DFT results

[HISS] SnGe3Se2Te2 in Cm (remark: doubtful: it relaxed to a cell whose proportions differ from the given one's by over 8%): calculated E_g (direct) = 1.014 eV, m_h* (harmonic average over directions) = 0.303 m_0
[WC] RbSrBi in #129 (remark: without LO-TO splitting): ω_max(Γ) = 129 1/cm
[DFT (r2SCAN)] AlInGaAsP2 in C2221: volume per atom = 22.8 Å^3/atom
[r²SCAN+SOC] LaIr2SiAs in I4mm: volume per atom = 18.0 Å^3/atom
[evGW@r²SCAN] ordered Mg0.25Hg0.5Zn0.25Te in #25: calculated energy gap = 1.22 eV
[vdW-DF3-opt2] VPd3 in #123: volume per atom = 14.4 Å^3/atom [measured: VPd3 (I4/mmm): volume = 14.34 Å³/atom (diffraction)]
[hybrid DFT (HSE06)] WMo3Te8 in Imm2, +1.5% biaxial strain in the (010) plane: calculated E_g (direct) = 1.192 eV
[DFT (r2SCAN)] Ba3Ca in Fm-3m, on the lattice of Ba3Sr (remark: doubtful): electron-phonon resistivity at 300 K = 114.4 micro-ohm cm
[DFT-PBEsol] Mg5S3SeTe in Imm2, at 1 GPa (remark: without LO-TO splitting): ω_max(Γ) = 377 1/cm
[PBEsol+DMFT] Mg4Mn4Si3Ge in I4mm, +1.5% uniaxial strain along [110], other dimensions held (remark: not the ground state; doubtful: the result may owe much to the strain of another method's geometry): largest long-lived d-shell local moment in the paramagnetic state = 2.343 μB, largest equal-time local magnetic moment of any d shell = 2.846 μB
[DFT (r2SCAN)] Ru2PtNi in Cmmm, +2.4% biaxial strain in the (100) plane: volume per atom = 13.7 Å^3/atom
[MACE-MPA-0 (machine-learned potential)] LaTi2PdAu in #107: ΔE_f = -0.37 eV atom⁻¹
[PET-OMAD-S (machine-learned potential)] BaCu in #194: volume per atom = 33.9 Å^3/atom
[DD-r²SCANH] HfS2 in #166, at a pressure of 0.5 GPa: calculated energy gap = 1.92 eV [measured: HfS2 (1T octahedral layered, P-3m1) at ambient pressure: band gap = 1.96 eV]
[DFT (r2SCAN)] Rb3K2I5 in Immm (remark: without LO-TO splitting): ω_max(Γ) = 148 1/cm
[DFT (r2SCAN)] ordered Ga0.6Al0.4N in #160: mass density = 5.032 g/cm^3, mean nearest-neighbor separation = 1.910 angstrom, unit-cell edge length a = 3.144 angstrom, unit cell dimension c = 38.52 angstrom, mean distance between the nitrogen site and the 4 closest atoms = 1.926 angstrom